{"formula": "N6NbW3Zr2", "sg": "P3m1", "xc": "MACE-MPA-0 (machine-learned potential)", "bulk modulus [GPa]": 243}
{"formula": "Al2LaO6Y", "sg": "R32", "xc": "LAK", "electron effective mass [electron masses]": 1.16}
{"formula": "ZrTa3C4", "sg": "C2/m", "case": "+0.5% biaxial strain in the (001) plane", "xc": "r²SCAN", "density of states within about 0.4 eV of the Fermi level [states/eV per atom]": 0.277, "energy relative to the unstrained cell [meV/atom]": 1.195, "mean in-plane stress, positive in tension [GPa]": 3.416}
{"formula": "HfMo5CN5", "sg": "P3m1", "case": "-1.5% biaxial strain in the (11-20) plane", "xc": "PBEsol", "density of states within about 0.4 eV of the Fermi level [states/eV per atom]": 0.389, "energy relative to the unstrained cell [meV/atom]": 10.88, "mean in-plane stress, positive in tension [GPa]": -11.54}
{"formula": "CoMnP", "sg": "P-62m", "xc": "PBE", "volume [Å³ per atom]": 11.3, "experimental value": "CoMnP (Pnma): volume 11.68 Å³/atom (diffraction)"}
{"formula": "TaNb3CN3", "sg": "Pmm2", "case": "-1% uniaxial strain along [001]", "xc": "PBEsol", "longest distance from N to its first shell of neighbours [Å]": 2.260, "mean transverse strain [%]": 0.234}
{"formula": "rutile titanium dioxide", "sg": "P42/mnm", "xc": "rigid-ion Morse (force field)", "remark": "without LO-TO splitting", "highest zone-center phonon [cm⁻¹]": 882, "experimental value": "highest zone-centre phonon 826 cm⁻¹ (rutile, single crystal, B2g mode)"}
{"formula": "GeO4Sn", "sg": "F-43m", "xc": "PBE", "lowest optical phonon at the zone centre (negative if imaginary) [cm⁻¹]": -140.2, "mean electronic relative permittivity": 2.580}
{"formula": "Cd3ZnTe4", "sg": "P3m1", "xc": "PBEsol", "density [g/cm³]": 5.864, "mean distance to the nearest neighbour [Å]": 2.735, "lattice constant a [Å]": 4.489, "lattice constant c [Å]": 14.82, "mean distance from the Te site to its 4 nearest neighbours [Å]": 2.760}
{"formula": "MnVZr", "sg": "Imma", "xc": "PBEsol", "formation energy [eV per atom]": -0.20}
{"formula": "Cd3Pd", "sg": "Pm-3m", "case": "ε_[001] = +1.5%, uniaxial", "xc": "PBEsol", "remark": "without LO-TO splitting", "highest zone-center phonon [cm⁻¹]": 160}
{"formula": "BaCrO2", "sg": "P4/mmm", "case": "-3% biaxial strain in the (001) plane", "xc": "PBE+U", "magnetic moment [μB per atom]": 0.00}
{"formula": "CoSiV", "sg": "F-43m", "case": "+3% (001) biaxial strain, out-of-plane dimension fixed", "xc": "r²SCAN", "lowest optical phonon at the zone centre (negative if imaginary) [cm⁻¹]": 266.1}
{"formula": "BaO6PbTi2", "sg": "Pmm2", "case": "same cell size and shape as SrPbTi2O6", "xc": "PBE", "mean distance to the nearest neighbour [Å]": 2.014, "mean distance from the Ba site to its 8 nearest neighbours [Å]": 2.768}
{"formula": "Cd5MgS3Se3", "sg": "P3m1", "case": "(0001)-plane biaxial strain: -1%", "xc": "PET-OMAD-S (machine-learned potential)", "volume [Å³ per atom]": 25.8}
{"formula": "CdNiS2", "sg": "R3m", "xc": "r²SCAN", "magnetic moment [μB per atom]": 0.44}
{"formula": "AlCoMoTi", "sg": "F-43m", "xc": "PET-OMat-S (machine-learned potential)", "remark": "without LO-TO splitting", "highest zone-center phonon [cm⁻¹]": 327}
{"formula": "Sn3CGe2", "sg": "Cm", "xc": "r²SCAN", "volume [Å³ per atom]": 24.1}
{"formula": "TaVO4", "sg": "P-421m", "case": "on the lattice of TaNbO4", "xc": "PBE+U", "largest spin moment on one atom [μB]": 1.822}
{"formula": "hexagonal GaInO3", "sg": "P63/mmc", "case": "(11-20)-plane biaxial strain: -4.5%", "xc": "LDA", "lattice constant a [Å]": 3.237, "lattice constant c [Å]": 11.41, "density [g/cm³]": 7.123, "mean distance to the nearest neighbour [Å]": 1.926, "shortest distance from Ga to its first shell of neighbours [Å]": 1.878, "longest distance from Ga to its first shell of neighbours [Å]": 1.932, "experimental value": "unstrained GaInO3 (P63/mmc): a = 3.31, c = 12.039 Å (diffraction)"}
{"formula": "CdHfO3", "sg": "C2/m", "xc": "HSE06@PBE", "calculated smallest direct gap [eV]": 4.166}
{"formula": "gallium oxide", "sg": "Pna21", "case": "same cell size and shape as Al2O3", "xc": "PBEsol", "electron effective mass [electron masses]": 0.29, "experimental value": "unstrained Ga2O3 (β, C2/m): electron mass 0.28 m_e"}
{"formula": "Mn2O6SnTi", "sg": "R3", "xc": "PBE+U", "electron effective mass [electron masses]": 1.38}
{"formula": "ZB indium phosphide", "xc": "PBEsol", "lattice constant a [Å]": 5.874, "density [g/cm³]": 4.779, "mean distance to the nearest neighbour [Å]": 2.543, "experimental value": "a = 5.87 Å (cubic, single crystal), density 4787 kg/m³ (cubic -43m)"}
{"formula": "CdS2Sn", "sg": "P4/mmm", "xc": "PET-OMAD-S (machine-learned potential)", "volume [Å³ per atom]": 21.5}
{"formula": "F4GaRb", "sg": "I-4m2", "xc": "PBEsol", "volume [Å³ per atom]": 17.5}
{"formula": "Al6Ir2Pt", "sg": "Pmmm", "case": "(001)-plane biaxial strain: -0.5%", "xc": "PBE", "density of states within about 0.2 eV of the Fermi level [states/eV per atom]": 0.388}
{"formula": "marcasite-type FeP2", "sg": "Pnnm", "xc": "r²SCAN", "transverse speed of sound in a polycrystal [km/s]": 5.725, "elastic Debye temperature [K]": 806.0}
{"formula": "Ge4S3Se5", "sg": "C2", "case": "(001)-plane biaxial strain: -2%", "xc": "PBE", "calculated band gap [eV]": 1.77}
{"formula": "rhodium(III) oxide", "sg": "R-3c", "case": "+1.5% (10-10) biaxial strain, out-of-plane dimension fixed", "xc": "PBEsol", "remark": "doubtful", "electron effective mass [electron masses]": 2.68}
{"formula": "ThCr2Si2-type KNi2Se2", "case": "P = 1.5 GPa", "xc": "PBE", "change in volume [%]": -3.598}
{"formula": "FScSe3Zn2", "sg": "P-6m2", "case": "P = 4 GPa", "xc": "rev-vdW-DF2", "volume [Å³ per atom]": 17.1}